At the r2SCAN level, rhombohedral La₈C₃NCl₄ [R3̄m, rhombohedral] shows a cell volume per atom of 23.2 Å3/atom.
At the r2SCAN level, Y2Pd2Al [C2/c] shows a cell volume per atom of 20.9 Å3/atom.
According to r2SCAN, monoclinic lithium silver zinc fluoride (LiAgZn₂F₆) [C2/c, monoclinic] has a cell volume per atom of 14.5 Å3/atom.
At the r²SCAN+rVV10 level, triclinic C₁₀H₁₀Cl₆OZr [P1̄, triclinic] shows a cell volume per atom of 13.8 Å3/atom.
At the r²SCAN+U level, Ba3Cu2RuO9 [C2/m] shows a cell volume per atom of 13.1 Å3/atom.
At the r2SCAN level, La3Y4In4 [Immm] shows a cell volume per atom of 32.3 Å3/atom.
According to r²SCAN+rVV10, orthorhombic LaSbSe [Imm2, orthorhombic] has a cell volume per atom of 27.9 Å3/atom.
According to r²SCAN+U, Na5Cu3HAs4O16 [P-1] has a cell volume per atom of 12.3 Å3/atom.
At the r2SCAN level, cubic intermetallic MgZrRh₂ [Fm3̄m, cubic] shows a cell volume per atom of 16.1 Å3/atom.
At the r2SCAN level, tetragonal intermetallic RhPdZnAl [P4mm, tetragonal] shows a cell volume per atom of 13.6 Å3/atom.
At the r²SCAN+rVV10 level, monoclinic BaAsS₂ [C2, monoclinic] shows a cell volume per atom of 27.7 Å3/atom.
According to r2SCAN, tetragonal intermetallic Hf₄Rh₃Cu [I4/mmm, tetragonal] has a cell volume per atom of 17.1 Å3/atom.
According to r2SCAN, tetragonal rubidium radium fluoride (RbRa₄F₁₀) [I4/mmm, tetragonal] has a cell volume per atom of 21.9 Å3/atom.
According to r2SCAN, tetragonal ordered MgIn₄.₅Ga₀.₅ [P4/mmm, tetragonal] has a cell volume per atom of 24.3 Å3/atom.
According to r2SCAN, orthorhombic Ag₈SiS₆ [Pmn2₁, orthorhombic] has a cell volume per atom of 19.9 Å3/atom. In the lab, Ag8SiS6 (Pna21) shows a volume of 19.59 Å³/atom (diffraction).
According to r2SCAN, orthorhombic lead palladium uranium sulfide (Pb₂PdUS₅) [Cmc2₁, orthorhombic] has a cell volume per atom of 24.4 Å3/atom.
According to r2SCAN, rhombohedral copper manganese sulfide (Cu₃Mn₃S₈) [R3̄m, rhombohedral] has a cell volume per atom of 16.9 Å3/atom.
According to r2SCAN, monoclinic intermetallic Zr₄Nb₃ [P2₁/m, monoclinic] has a cell volume per atom of 20.9 Å3/atom.
According to r2SCAN, cubic intermetallic TiRhPtZn [F4̄3m, cubic] has a cell volume per atom of 14.3 Å3/atom.
According to r²SCAN+rVV10, C9H4BrN3S2 [P21/c] has a cell volume per atom of 12.8 Å3/atom. Experiment gives it a volume of 13.59 Å³/atom (293 K, diffraction).
According to r2SCAN, tau-zirconium bis(monohydrogen orthophosphate) has a cell volume per atom of 13.3 Å3/atom.
At the r2SCAN level, tetragonal intermetallic Ba₂CaMg₃Sn₄ [P4̄m2, tetragonal] shows a cell volume per atom of 31.0 Å3/atom.
At the r2SCAN level, tetragonal calcium silver fluoride (CaAg₂F₈) [I422, tetragonal] shows a cell volume per atom of 14.5 Å3/atom.
At the r2SCAN level, Zr5Si3S [P63/mcm] shows a cell volume per atom of 18.3 Å3/atom.
At the r2SCAN level, cubic intermetallic CrAl₇ [Fm3̄m, cubic] shows a cell volume per atom of 15.6 Å3/atom.
At the r²SCAN+rVV10 level, tetragonal thallium copper cadmium chloride (Tl₂CuCdCl₆) [I4/m, tetragonal] shows a cell volume per atom of 24.8 Å3/atom.
According to r2SCAN, tetragonal barium gold silicide (BaAu₂Si₂) [P4/nmm, tetragonal] has a cell volume per atom of 21.3 Å3/atom.
According to r2SCAN, monoclinic lead diiodate [P2₁/c, monoclinic] has a cell volume per atom of 16.3 Å3/atom.
At the r2SCAN level, wurtzite lithium bromide shows a cell volume per atom of 25.0 Å3/atom. When LiBr (Fm-3m) is measured, the volume is 20.81 Å³/atom (diffraction).
At the r2SCAN level, tetragonal RaCuCmO₂(BO₃) [P4bm, tetragonal] shows a cell volume per atom of 13.1 Å3/atom.
At the r²SCAN+rVV10 level, La3FeBr3 [P21/m] shows a cell volume per atom of 31.5 Å3/atom.
According to r2SCAN, rhombohedral silver manganese vanadium selenide (Ag₃Mn₃VSe₈) [R3̄m, rhombohedral] has a cell volume per atom of 20.9 Å3/atom.